Computed values

When Cs2HgGeSe4 (space group I-42m) (-3.6% uniaxial strain along [110], other dimensions held) is calculated with GGA-PBEsol (remark: without LO-TO splitting), the top zone-centre optical mode is 265 cm⁻¹.
When orthorhombic BrCs2I3Pb (space group Immm) (under biaxial strain of +1.6% in the (001) plane) is calculated with GGA-PBEsol (remark: without LO-TO splitting), the top zone-centre optical mode is 94 cm⁻¹.
When tetragonal Br2CdCl2K2 (space group I4/mmm) is calculated with HSE06 hybrid DFT (remark: without LO-TO splitting), the top zone-centre optical mode is 236 cm⁻¹.
When rhombohedral CTaZr (space group R3m) (with the lattice vectors of TiTaC) is calculated with GGA-PBEsol (remark: without LO-TO splitting), the top zone-centre optical mode is 726 cm⁻¹.
When tetragonal CuNiZr4 (space group P4/mmm) is calculated with MACE-MPA-0 (machine-learned potential) (remark: without LO-TO splitting), the top zone-centre optical mode is 195 cm⁻¹.
When orthorhombic Al3Cu2Ir (space group Cmmm) is calculated with PET-OMat-S (machine-learned potential) (remark: without LO-TO splitting), the top zone-centre optical mode is 336 cm⁻¹.
We ran PET-OMAD-S (machine-learned potential) on monoclinic BiO3Sc (space group Cc) (under biaxial strain of +1.5% in the (001) plane) (remark: without LO-TO splitting) and found that its top zone-centre optical mode is 637 cm⁻¹.
When rhombohedral ordered K0.5Na0.5PbBr3 (space group R3) (under uniaxial strain of +2.4% in the [1-100] direction, other dimensions fixed) is calculated with r2SCAN meta-GGA (remark: without LO-TO splitting), the top zone-centre optical mode is 142 cm⁻¹.
We ran rigid-ion Morse (force field) on rutile SnO2 (space group P42/mnm) (-2.4% biaxial strain in the (100) plane) (remark: without LO-TO splitting) and found that its top zone-centre optical mode is 879 cm⁻¹. In experiments on unstrained SnO2 (rutile, P42/mnm), the highest zone-centre phonon is 776 cm⁻¹ (B2g Raman).
When 2H-tantalum(IV) sulfide (under biaxial strain of -3% in the (0001) plane) is calculated with rev-vdW-DF2 (remark: without LO-TO splitting), the top zone-centre optical mode is 407 cm⁻¹. When unstrained TaS2 (2H, P63/mmc) is measured, the highest zone-centre phonon is 404 cm⁻¹ (single crystal, 300 K, Raman spectroscopy).
We ran GGA-PBEsol on cubic trilithium antimonide (space group Fm-3m) (remark: without LO-TO splitting) and found that its top zone-centre optical mode is 343 cm⁻¹.
We ran r2SCAN meta-GGA on hexagonal CrIr3Mn3V (space group P-6m2) (remark: without LO-TO splitting) and found that its top zone-centre optical mode is 282 cm⁻¹.
We ran r2SCAN meta-GGA on orthorhombic Hf4NiZn (space group Cmmm) (with the lattice vectors of Hf4PdZn) (remark: without LO-TO splitting) and found that its top zone-centre optical mode is 171 cm⁻¹.
We ran GGA-PBEsol on orthorhombic ordered Sc0.4Ga0.6N (space group Imm2) (remark: without LO-TO splitting) and found that its top zone-centre optical mode is 670 cm⁻¹.
We ran SevenNet-l3i5 (machine-learned potential) on tetragonal Fe2GaMoN (space group P4/mmm) (remark: without LO-TO splitting) and found that its top zone-centre optical mode is 581 cm⁻¹.
We ran GGA-PBEsol on CeScSi (space group I4/mmm) (-2% biaxial strain in the (001) plane) (remark: without LO-TO splitting) and found that its top zone-centre optical mode is 286 cm⁻¹.